DFT results

crystal, space group, case, functional, result, observed
Hg2In, I4/mmm, -, SCAN, electronic density of states near the Fermi level (within about 0.2 eV) 0.336 states/eV per atom; average Fermi velocity 13.18 10⁵ m/s, -
cubic PbHfO3, Pm-3m, -, PW91, G_H 86.13 GPa; modulus of elasticity (Hill average) 220.4 GPa; C11 322.0 GPa; C12 88.93 GPa; C44 70.24 GPa, -
TiTa2NbCo8, P3m1, -, DFT (PBEsol), V/N 12.1 Å3/atom, -
AgSn, P3m1, -, rSCAN, V/N 22.2 Å3/atom, -
Pt10In2CTe, Pmmm, -, DFT (PBE), V/N 16.7 Å3/atom, -
B2 MgAg, Pm-3m, -, DFT-LDA, V/N 17.3 Å3/atom, volume = 17.64 Å³/atom (diffraction)
ordered Ge0.5Si0.5O2, I-4, uniaxial [100] strain of -2%, DFT (PBE), energy relative to the unstrained structure 1.421 meV/atom; applied uniaxial stress (σ > 0 for tension) -1.076 GPa, -
ordered Sn0.5Si0.5O2, C2, pressure: 4 GPa, DFT (PBEsol), V/N 15.1 Å3/atom, -
Ga6N3P2As, P3m1, +1.2% biaxial strain in the (0001) plane, DFT (r2SCAN), electronic density of states near the Fermi level (within about 0.4 eV) 0.053 states/eV per atom; energy relative to the unstrained structure 3.182 meV/atom; mean biaxial stress (tension positive) 2.615 GPa, -
ZrTiVN3, P3m1, uniaxial [1-100] strain of -0.8%, DFT (r2SCAN), V/N 10.0 Å3/atom, -
BaSrCoNiO5, Pmmm, -3% biaxial strain in the (100) plane, DFT (PBE), V/N 12.7 Å3/atom, -
Mo2CrN3, Cmc21, -, DFT-LDA, electronic density of states near the Fermi level (within about 0.4 eV) 0.623 states/eV per atom, -
Ta2W2Se5Te3, P3m1, under biaxial strain of +4.5% in the (0001) plane, rev-vdW-DF2, lattice parameter along the a axis 3.616 Å; unit-cell parameter c 26.14 Å; theoretical density 8.452 g/cm3; average nearest-neighbor distance ⟨d_NN⟩ 2.661 Å; minimum first-shell distance around Se 2.604 Å; d_max from Se to its first coordination shell 2.650 Å, -
WMoS4, -, "sheet, +3.2% uniaxial strain along a shortest lattice vector", r2SCAN+rVV10, min. optical phonon freq. at Γ (imag. as negative) 145.0 cm^-1, -
MgCd2ZnO4, Amm2, -, MACE-MPA-0 (machine-learned potential), incompressibility 103 GPa, -
BaSn3O4, Cm, on the lattice of PbSn3O4, DFT (PBE), electron band mass 0.84 m0, -
Sn2C3Si3, P3m1, -, MACE-MPA-0 (machine-learned potential), heat of formation 0.48 eV per atom, -
YYbAl2O6, P-3m1, -, MACE-MPA-0 (machine-learned potential), heat of formation -3.12 eV per atom, -
ScLuAl2O6, I-42m, -, DFT (PBE), hole eff. mass (directional harmonic avg.) 1.115 m0, -
Zr2SnO3, P-6m2, -, DFT (PBEsol), heat of formation -2.23 eV per atom, -
TiNbV2N4, P3m1, under biaxial strain of -1.5% in the (0001) plane, PET-OMat-S (machine-learned potential), V/N 11.0 Å3/atom, -
RuRhAl2, Fm-3m, lattice parameters set to RuCoAl2 values, PET-MAD-S 1.6 (machine-learned potential), G_H 140.4 GPa; modulus of elasticity (Hill average) 359.1 GPa; C11 432.4 GPa; C12 189.2 GPa; C44 154.6 GPa; Poisson's ratio ν_H in the Hill approximation 0.279, -
wurtzite GaN, P63mc, "+3.6% biaxial strain in the (11-20) plane, other dimensions held", DFT (PBEsol), average nearest-neighbor distance ⟨d_NN⟩ 1.982 Å; minimum first-shell distance around Ga 1.982 Å; d_max from Ga to its first coordination shell 2.013 Å, -
Mn3FeCo12, P4/mmm, -, MEAM (force field), min. optical phonon freq. at Γ (imag. as negative) 74.89 cm^-1, -